Simulation summary

Task: estimate the RPA@r2SCAN result for AgGaGeO4 (I-4, #82).
Answer: formation energy -1.58 eV atom⁻¹

Q: What does PET-OMAD-S (machine-learned potential) give for B2Al4P5As (P3m1, #156)?
A: The formation energy is -0.23 eV atom⁻¹.

Task: estimate the r²SCAN result for BaLaTi2O5 (P4/mmm, #123).
Answer: formation energy -3.26 eV atom⁻¹

Task: estimate the rSCAN result for BaAu2SnTe2Se2 (C2, #5) (remark: doubtful: it includes the strain energy of another functional's geometry).
Answer: formation energy -0.72 eV atom⁻¹

Task: estimate the PET-OMat-S (machine-learned potential) result for Ba2AlNi3Ge4 (C222, #21).
Answer: formation energy -0.42 eV atom⁻¹

Q: What does r2SCAN+D3(BJ) give for SrThF6 (Fm-3m)?
A: The formation energy is -4.25 eV atom⁻¹.

Q: What does HSE06+D3(BJ) give for LuSc3C2F4 (Cm, #8)?
A: The formation energy is -2.61 eV atom⁻¹.

Q: What does r2SCAN-L give for LiNi2Si (Fm-3m, #225)?
A: The formation energy is -0.45 eV atom⁻¹.

Q: What does HSE06 give for Mg6HgO7 (I4/mmm, #139) (remark: doubtful: it includes the strain energy of another functional's geometry)?
A: The formation energy is -2.35 eV atom⁻¹.

Task: estimate the r2SCAN-L result for CsRb2Ir3Se6 (Cm, #8) (remark: doubtful: it includes the strain energy of another functional's geometry).
Answer: formation energy -0.69 eV atom⁻¹

Q: What does PET-OMat-S (machine-learned potential) give for CsLaS2 (R-3m, #166)?
A: The formation energy is -1.90 eV atom⁻¹.

Q: What does r²SCAN give for Sr2YScAg4Zn2 (C222, #21)?
A: The formation energy is -0.19 eV atom⁻¹.

Q: What does optB86b-vdW give for TaRhCoZn (I-4m2, #119)?
A: The formation energy is -0.39 eV atom⁻¹.

Q: What does r²SCAN give for Na2O (Pnma, #62)?
A: The formation energy is -1.35 eV atom⁻¹.
When Na2O (anti-fluorite, Fm-3m) is measured, the formation enthalpy is -99.4 kcal/mol (298 K).

Task: estimate the PET-OMAD-S+D3(BJ) (machine-learned potential) result for In7As2Sb5 (R3m, #160).
Answer: formation energy -0.01 eV atom⁻¹

Q: What does TM give for TiAl (Pmma, #51)?
A: The formation energy is -0.38 eV atom⁻¹.
Measurements on TiAl (P4/mmm) find a formation enthalpy of -72.7 kJ/mol, or -0.377 eV per atom.